## FeB (space group Cmcm)
mTASK results
density of states within about 0.4 eV of the Fermi energy: 0.400 states/eV per atom
spin polarisation in the vicinity of the Fermi level: -38.52 %
max. atomic spin moment m$_s$: 2.311 Bohr magnetons
measured: FeB (Pnma): ordered moment = 1.1 μB (for Fe, 4 K, magnetisation)